Simulation summary

| crystal | symmetry | system | functional | remark | magnetization M [μB/atom] | experiment |
|---|---|---|---|---|---|---|
| MnB₂ | Cmmm | - | r2SCAN+rVV10 | not the ground state | 0.89 | MnB2 (AlB2 type, P6/mmm): saturation moment per atom 0.0833 μB (bulk magnetic measurements) |
| WMnCrAl | F4̄3m | - | PBEsol | - | 0.50 | - |
| Sr₂Mn₂OS₂F₂ | I4/mmm | - | PBEsol | - | 0.00 | - |
| In₂CuO₄ | P4/ncc | - | PBEsol | not the ground state | 0.14 | - |
| full-Heusler MnFe₂Si | - | (110) in-plane biaxial strain of -1.6% | r2SCAN | - | 0.75 | unstrained MnFe2Si (Fm-3m): saturation moment per atom 0.575 μB (saturation magnetization) |
| Cu2MnSiSe4 | I-42m | +1.6% biaxial strain in the (001) plane, other dimensions held | M06-SX | - | 0.62 | - |
| LaCo₂GeP | I4mm | - | PBEsol | - | 0.24 | - |
| Ta₂CrRh₉ | P3̄m1 | - | BEEF-vdW | - | 0.13 | - |
| TiIrCo₂ | P4/mmm | lattice parameters set to TiIrPt₂ values | SCAN | - | 0.73 | - |
| MnS | I4̄m2 | - | r2SCAN0 | - | 0.00 | - |
| Fe2Ga2S5 | P-3m1 | +2.4% uniaxial strain along [11-20], other dimensions held | r2SCAN | not the ground state | 0.89 | - |
| Zr₂VN₃ | Immm | - | r2SCAN | - | 0.36 | - |
| ZnMn₄S₂Te₃ | R3m | - | HSE06 | - | 2.00 | - |
| BaIrSiO₆ | P312 | +2% [112̄0] uniaxial strain | r2SCAN | - | 0.32 | - |
| VW2S4 | C2/m | - | r2SCAN+D3(BJ) | - | 0.41 | - |
| FeIr₅ | Cmmm | +2.4% [100] uniaxial strain | optB88-vdW | - | 0.00 | - |
| L12 NiPt₃ | - | - | HSE06 | doubtful: the run may have ended in a false, metastable or unconverged electronic or spin state | 0.67 | - |
| Fe7Pd | R-3m | - | HSE06 | - | 2.66 | - |
| KRhF₆ | R3̄ | external pressure of 5 GPa | PBEsol | - | 0.25 | - |
| CrTaAs₂ | P3̄m1 | - | PBEsol | - | 0.00 | - |
| VGeO₄ | I4̄ | -1% [001] uniaxial strain | MS-PBEl | - | 0.17 | - |
| D03 Fe₃Ge | - | +2.4% [111] uniaxial strain | r2SCAN+rVV10 | - | 1.79 | unstrained Fe3Ge (Fm-3m): saturation moment per atom 1.323 μB (saturation magnetisation) |
| ZrScRu₂Co₄C₂ | I4/mmm | - | r2SCAN | - | 0.28 | - |
| hexagonal InFeO₃ | - | - | HSE06 | not the ground state | 1.00 | - |